Simulation summary

Task: estimate the r²SCAN result for triclinic Al6InAg24GdF48 [P-1, No. 2].
Answer: volume per atom 13.5 Å^3/atom

Task: estimate the HSE06 result for cubic ordered Cd0.25Zn0.75O [P-43m, No. 215].
Answer: volume per atom 12.9 Å^3/atom

Q: What does r²SCAN give for Ni [Fm-3m] (no spin)?
A: The volume per atom is 10.4 Å^3/atom.
Measurements on Ni (Fm-3m) find a volume of 10.94 Å³/atom (293 K, diffraction).

Q: What does r²SCAN give for hexagonal Ni13Dy3B2 [P6/mmm, No. 191]?
A: The volume per atom is 12.4 Å^3/atom.

Task: estimate the r²SCAN result for orthorhombic GaNiTa [Cmcm, No. 63].
Answer: volume per atom 13.8 Å^3/atom

Task: estimate the r²SCAN result for tetragonal Pt4Mg2Si [P4/mmm, No. 123].
Answer: volume per atom 15.5 Å^3/atom

Task: estimate the r²SCAN+D4 result for trigonal vanadium(V) oxide [P321, No. 150].
Answer: volume per atom 17.9 Å^3/atom
In experiments on V2O5 (Pmmn), the volume is 12.65 Å³/atom (diffraction).

Q: What does r²SCAN give for Cs3RbTlAl3S8 [C2]?
A: The volume per atom is 31.9 Å^3/atom.